Compound  Space group  Functional  Result  expt.
NiCuBe3Zn  R3m  DFT (r2SCAN)  ΔEf -0.2 eV atom⁻¹  -
tetragonal BeSnP2O8  P-4, no. 81  DFT (r2SCAN)  high-frequency dielectric constant 2.59  -
cubic GaZrRu2  Fm-3m, no. 225  isotropic Eliashberg theory in PBEsol  isotropic Migdal–Eliashberg critical temperature 0.6 K  -
α-ThSi2-type LaGe2  -  r2SCAN+rVV10  mass per unit volume 6.61 g/cm3; formation energy with respect to competing phases 10 meV per atom; cohesive energy Ec 4.89 eV atom⁻¹; density of states at the Fermi level 0.39 per eV per atom  density = 7.059 g/cm³ (α-ThSi2 type, pycnometric)
tetragonal LiBF4  I41/amd, no. 141  r2SCAN, harmonic  lowest zone-center optical phonon frequency from r2SCAN (imaginary modes shown as negative) 62 1/cm; highest Γ-point phonon frequency without LO-TO splitting (r2SCAN) 1093 1/cm; r2SCAN frequency of the softest cell-doubling mode (imaginary shown as negative) 53 1/cm; r2SCAN most negative phonon frequency (0 if no imaginary modes) 0 1/cm; highest phonon frequency calculated with r2SCAN 1215 1/cm; mean phonon wavenumber at the r²SCAN level 424 1/cm  -
tetragonal VRb3O4  I-42m, no. 121  DFT (r2SCAN)  DOS effective mass of electrons mde 0.84 m0; smallest principal value of the conduction-band effective mass tensor 0.82 m0; effective electron mass mn* in the direction of largest mass 1.01 m0; CB to CB+1 separation ΔE at the CBM k-point 0.44 eV; valence-band DOS effective mass 9.14 m0; lowest hole effective mass in any crystal direction 2.83 m0  -
rhombohedral Rh2Ru2Li  R-3m, no. 166  DFT (r2SCAN)  mass per unit volume 10.15 g/cm3; formation energy with respect to competing phases 49 meV per atom; cohesive energy Ec 5.05 eV atom⁻¹; density of states at the Fermi level 0.68 per eV per atom  -
Tl2BaSe2  P-3m1  DD-r2SCANH with spin-orbit coupling  smallest vertical gap relative to the band gap Eg, both from DD-r2SCANH 0.03 eV  -
rhombohedral Co3BiLi2O8  R-3m, no. 166  r2SCAN+U  calculated Eg (direct) 2.05 eV  -
Ca2MgTe2I2  R-3m  HSE06+D3  cell volume per atom 32 Å3/atom  -
Cs2LiSbS4  I-42m  DFT (r2SCAN)  high-frequency dielectric constant 3.93  -
hexagonal Rh3Os3Pr2B4  P6/mmm, no. 191  r2SCAN+rVV10  cell volume per atom 14 Å3/atom  -
defect chalcopyrite SnHg2Se4  -  DFT (r2SCAN)  r2SCAN high-frequency relative permittivity 8.95  -
triclinic H3BO3  P-1, no. 2  r2SCAN+D4  net spin moment 0.0 Bohr magnetons per atom  -
hexagonal TiSc2GeC2  P63/mmc, no. 194  DFT (r2SCAN)  net spin moment 0.0 Bohr magnetons per atom  -
Sb2O3  P21/c  r2SCAN+rVV10  cell volume per atom 17 Å3/atom  Sb2O3 (Fd-3m): volume = 17.10 Å³/atom (diffraction)
BaSr2  I4/mmm  DFT (r2SCAN)  cell volume per atom 59 Å3/atom  -
hexagonal Li12KCsS7  P-6, no. 174  DFT (r2SCAN)  ΔEf -1.4 eV atom⁻¹  -
CsTlBi2S4  Pm  r2SCAN+rVV10  ΔEf -0.7 eV atom⁻¹  -
cubic GaZnMg2  Fm-3m, no. 225  DFT-PBEsol  cell volume per atom 18 Å3/atom  -
tetragonal ZrHg2F8  I-42m, no. 121  self-consistent phonons (a learned potential corrected by r2SCAN, on DFT's structure as the potential relaxed it when warm)  lowest cell-doubling ω_static (SCPH, 300 K, r2SCAN-corrected MLP) -28 1/cm; static frequency of the lowest-lying zone-centre optic mode at room temperature by SCPH with an interatomic potential corrected to the r2SCAN level 3 1/cm; minimum static SCPH frequency in the supercell at room temperature with a machine-learned potential corrected to r2SCAN -28 1/cm; vibrational anharmonicity σ at room temperature calculated by SCPH with an r2SCAN-corrected machine-learning force field 0.39  -
orthorhombic CdSr2As2  Cmc21, no. 36  DFT (r2SCAN)  net spin moment 0.0 Bohr magnetons per atom  -
trigonal In3Pt2  P-3m1, no. 164  DFT (r2SCAN)  net spin moment 0.0 Bohr magnetons per atom  -
YGe2Br6F  P-6m2  r2SCAN+rVV10  cell volume per atom 30 Å3/atom  -
rhombohedral MnLuSb  R3m, no. 160  DFT (r2SCAN)  ΔEf -0.3 eV atom⁻¹  -
tetragonal PtNa2H4  I4/mmm, no. 139  DFT (r2SCAN)  mass per unit volume 4.50 g/cm3; formation energy with respect to competing phases -33 meV per atom  -
monoclinic CsC2O2  C2/m, no. 12  r2SCAN+rVV10  cell volume per atom 18 Å3/atom  -
Na4ZnPCl3  P63/mmc  r2SCAN+rVV10  cell volume per atom 21 Å3/atom  -
monoclinic TiHgO3  C2/m, no. 12  r2SCAN+D4  cell volume per atom 14 Å3/atom  -
orthorhombic K2Se3  Cmc21, no. 36  r2SCAN+rVV10, with polar phonons by Feynman's polaron  effective mass of the large hole polaron 2.454 m0  -
tetragonal SnZn3Lu  I4mm, no. 107  DFT-PBE  cell volume per atom 20 Å3/atom  -
hexagonal TlAu3K2  P63/mmc, no. 194  DFT-PBEsol  calculated energy band gap 0.0 eV  -